Calculated properties

According to GGA-PBE, LaYAl2O6 (Imm2) has a volume of 10.8 Å³/atom.
According to GGA-PBEsol, monoclinic RuSTe (Cm, monoclinic) (-2% (001) biaxial strain) has a volume of 19.3 Å³/atom.
At the DFT-LDA level, tetragonal RbTlF4 (P4/mbm, tetragonal) shows a volume of 17.9 Å³/atom.
At the GGA-PBE level, antifluorite lithium selenide shows a volume of 18.1 Å³/atom. As measured, Li2Se (Fm-3m) has a volume of 18.05 Å³/atom (diffraction).
According to GGA-PBE, Ti3ZrNb2N6 (P3m1) has a volume of 10.4 Å³/atom.
At the GGA-PBE level, orthorhombic Pt2AgCu5 (Cmmm, orthorhombic) (+1.5% (010) biaxial strain) shows a volume of 13.8 Å³/atom.
At the GGA-PBEsol level, rhombohedral GeBiSbTe4 (R3m, rhombohedral) (-1% (0001) biaxial strain) shows a volume of 29.5 Å³/atom.
At the MACE-MPA-0 (machine-learned potential) level, monoclinic yttrium niobate (P2/c, monoclinic) (P2/c symmetry prior to optimization) shows a volume of 12.7 Å³/atom. In experiments on YNbO4 (C2/c), the volume is 12.36 Å³/atom (diffraction).
At the PET-OMat-S (machine-learned potential) level, trigonal Cd3Hg3S5Te (P3m1, trigonal) shows a volume of 28.1 Å³/atom.
According to DFT-LDA, Y4Sb2S3 (P-43m) has a volume of 31.7 Å³/atom.
At the Vashishta (force field) level, 4H-SiC (P63mc) (+1.6% uniaxial strain along [1-100]) shows a volume of 10.4 Å³/atom. Experiment gives unstrained SiC (R3m) a volume of 10.33 Å³/atom (diffraction).
At the MACE-MPA-0 (machine-learned potential) level, rhombohedral ferric oxide (R-3c, rhombohedral) shows a volume of 10.9 Å³/atom. Experiment gives Fe2O3 (C2/c) a volume of 10.07 Å³/atom (293 K, diffraction).
According to GGA-PBEsol, trigonal Mg4CdZnO6 (P-3m1, trigonal) (+2% [11-20] uniaxial strain) has a volume of 10.1 Å³/atom.
At the MACE-MPA-0 (machine-learned potential) level, triclinic TaSbO5 (P1, triclinic) (ordered, space group P1, 33% unlike pairs) shows a volume of 14.2 Å³/atom.
At the MACE-MPA-0 (machine-learned potential) level, NaNbO2 (R-3m) shows a volume of 11.3 Å³/atom. Experimentally, NaNbO2 (P63/mmc) has a volume of 11.01 Å³/atom (diffraction).
According to GGA-PBEsol, La2BiSb3 (Aem2) has a volume of 30.0 Å³/atom.
According to PET-MAD-S 1.6 (machine-learned potential), D022 titanium trialuminide (I4/mmm, tetragonal) has a volume of 15.6 Å³/atom.
At the GGA-PBEsol level, Pb2SeS (P4/mmm) shows a volume of 27.0 Å³/atom.
According to GGA-PBE, HfAl (P-6m2) (-2% uniaxial strain along [1-100]) has a volume of 19.5 Å³/atom.
At the r2SCAN meta-GGA level, orthorhombic Nb2S5 (Pmmn, orthorhombic) shows a volume of 29.2 Å³/atom.
According to PET-OMat-S (machine-learned potential), rhombohedral Hf2Zr2N3 (R3m, rhombohedral) (-0.8% (0001) biaxial strain) has a volume of 13.5 Å³/atom.
At the GFN1-xTB (tight binding) level, orthorhombic ordered W0.25Mo0.75Se2 (Pmm2, orthorhombic) (remark: doubtful: it relaxed to a cell whose proportions differ from the given one's by over 8%) shows a volume of 19.7 Å³/atom.
According to GGA-PBEsol, orthorhombic NbSi2C2Sn (Imm2, orthorhombic) (at 3 gigapascals) has a volume of 14.3 Å³/atom.
According to GFN1-xTB (tight binding), trigonal MoSSe (P3m1, trigonal) (remark: doubtful: it relaxed to a cell whose proportions differ from the given one's by over 8%) has a volume of 19.0 Å³/atom.